According to GGA-PBEsol, CdIn2GeSbAs3 (space group Cm) (remark: without LO-TO splitting) has a highest Γ-point phonon frequency of 248 cm-1.
At the PET-OMat-S (machine-learned potential) level, Ba2PbSnSe3S (space group Pm) (+1% uniaxial deformation along [001]) (remark: without LO-TO splitting) shows a highest Γ-point phonon frequency of 184 cm-1.
At the MACE-MPA-0 (machine-learned potential) level, La2CoRh2Ni (space group C2/m) (+1.6% uniaxial strain along [010]) (remark: without LO-TO splitting) shows a highest Γ-point phonon frequency of 205 cm-1.
According to SevenNet-l3i5 (machine-learned potential), InGa3AlP5 (space group R3m) (on the lattice of InGa3AlAs5) (remark: without LO-TO splitting) has a highest Γ-point phonon frequency of 356 cm-1.
At the SCC-DFTB (tight binding) level, lonsdaleite Si ((0001) in-plane biaxial strain of -1.5%) (remark: without LO-TO splitting) shows a highest Γ-point phonon frequency of 515 cm-1. Measurements on unstrained Si (4-layer polytype, P63/mmc) find a highest zone-centre phonon of 516 cm⁻¹ (powder, Raman at room temperature).
At the LDA level, RbKNaAs (space group F-43m) (remark: without LO-TO splitting) shows a highest Γ-point phonon frequency of 145 cm-1.
According to MACE-MPA-0 (machine-learned potential), Ni2AgIn3 (space group Cmmm) (remark: without LO-TO splitting) has a highest Γ-point phonon frequency of 197 cm-1.
According to r²SCAN, Hg3Mg5S5Se3 (space group P3m1) (remark: without LO-TO splitting) has a highest Γ-point phonon frequency of 389 cm-1.
At the r²SCAN level, Mg2CdZn2Te5 (space group Imm2) (remark: without LO-TO splitting) shows a highest Γ-point phonon frequency of 296 cm-1.
According to r²SCAN, orthorhombic LaInO3 (space group Pnma) (remark: without LO-TO splitting) has a highest Γ-point phonon frequency of 611 cm-1.
According to GGA-PBEsol, CdZn3STe3 (space group R3m) (remark: without LO-TO splitting) has a highest Γ-point phonon frequency of 257 cm-1.
At the HSE06 level, HfZr3Zn2 (space group P4mm) (remark: without LO-TO splitting) shows a highest Γ-point phonon frequency of 206 cm-1.
According to SevenNet-l3i5 (machine-learned potential), NbMo3CN3 (space group P3m1) (remark: without LO-TO splitting) has a highest Γ-point phonon frequency of 687 cm-1.
According to GGA-PBEsol, Al2O3 (space group P63/mmc) (at 4 gigapascals) (remark: without LO-TO splitting) has a highest Γ-point phonon frequency of 863 cm-1. In the lab, Al2O3 (corundum, R-3c) at ambient pressure shows a highest zone-centre phonon of 751 cm⁻¹ (ceramic, Raman backscattering).
According to r²SCAN, RhGaS (space group Pmn21) (remark: without LO-TO splitting) has a highest Γ-point phonon frequency of 399 cm-1.
At the MACE-MPA-0 (machine-learned potential) level, Ag3TiAl4 (space group P4/mmm) (lattice parameters set to Ag3CoAl4 values) (remark: without LO-TO splitting) shows a highest Γ-point phonon frequency of 320 cm-1.
At the PET-OMAD-S (machine-learned potential) level, CsRbV2N4 (space group F-43m) (-2% uniaxial deformation along [110]) (remark: without LO-TO splitting) shows a highest Γ-point phonon frequency of 1068 cm-1.
According to r²SCAN+D3(BJ), YFBr2 (space group P63/mmc) (remark: without LO-TO splitting) has a highest Γ-point phonon frequency of 353 cm-1.
At the r²SCAN level, Cs2O8IBr (space group I-4m2) (+1.5% biaxial (001) strain at constant perpendicular cell length) (remark: without LO-TO splitting) shows a highest Γ-point phonon frequency of 888 cm-1.
At the HSE06+D3 level, BeSe (space group P4/nmm) (+1% uniaxial deformation along [100]) (remark: without LO-TO splitting) shows a highest Γ-point phonon frequency of 629 cm-1. Experimentally, BeSe (F-43m) has a highest zone-centre phonon of 501 cm⁻¹ (film, Raman scattering).
At the HSE06 level, CoPt3 (space group C2/m) (remark: without LO-TO splitting) shows a highest Γ-point phonon frequency of 214 cm-1.
According to r²SCAN, vacancy-ordered double perovskite Cs2TiBr6 (remark: without LO-TO splitting) has a highest Γ-point phonon frequency of 250 cm-1.
According to rev-vdW-DF2, ZnBi2Te (space group R3m) (remark: without LO-TO splitting) has a highest Γ-point phonon frequency of 172 cm-1.
At the PET-MAD-S 1.6+D3(BJ) (machine-learned potential) level, In4GaAl3P8 (space group I-4m2) (remark: without LO-TO splitting) shows a highest Γ-point phonon frequency of 418 cm-1.
At the r²SCAN level, Sn3GeO8 (space group P-4m2) (remark: without LO-TO splitting) shows a highest Γ-point phonon frequency of 791 cm-1.
According to GGA-PBEsol, SrPb2SnO (space group P4/mmm) (on the lattice of Ba2SrSnO) (remark: without LO-TO splitting) has a highest Γ-point phonon frequency of 192 cm-1.
At the GGA-PBEsol level, In2GaPAs2 (space group Imm2) (remark: without LO-TO splitting) shows a highest Γ-point phonon frequency of 320 cm-1.
According to r²SCAN, Li2TlPO4 (space group I-42m) (remark: without LO-TO splitting) has a highest Γ-point phonon frequency of 983 cm-1.
At the PET-OMat-S (machine-learned potential) level, KCdP (space group P63/mmc) (remark: without LO-TO splitting) shows a highest Γ-point phonon frequency of 258 cm-1.
At the Stillinger-Weber (force field) level, Hg4S2SeTe (space group I-42m) (remark: without LO-TO splitting) shows a highest Γ-point phonon frequency of 335 cm-1.
According to HSE06, SnSi6C (space group P3m1) (at 15 gigapascals) (remark: without LO-TO splitting) has a highest Γ-point phonon frequency of 670 cm-1.
At the GGA-PBEsol level, TiRu7 (space group Fmm2) (remark: without LO-TO splitting) shows a highest Γ-point phonon frequency of 273 cm-1.